Computed values

Compound; Symmetry; Case; Functional; Remark; Calculated maximum gap around the Fermi energy [eV]; Calculated occupied-unoccupied gap [eV]; measured
Ba2ZrTiO6; Fm-3m; neutral Ba vacancy, 40-atom cell; PBEsol; doubtful: the moment doesn't fit the electron count, so bands are partly filled on this k-mesh; 2.533; 0.000; undoped Ba2ZrTiO6 (alloy, Pm-3m): band gap = 3.3 eV (diffuse reflectance)
orthorhombic MgZnSiO4; I212121, orthorhombic; Cd_Zn, 1/4 substitution; PBE; -; 3.154; 3.154; -
lanthanum stannate pyrochlore; -; -; PBEsol; -; 2.879; 2.879; optical gap = 3.93 eV (cubic, hydrothermal powder, 13 nm crystallites, from absorption edge, UV-vis diffuse reflectance)
LaCuOS; P4/nmm; neutral H interstitial, 32-atom cell; PBE+D3; -; 1.610; 0.000; undoped LaCuOS (P4/nmm): band gap = 3.1 eV (298 K)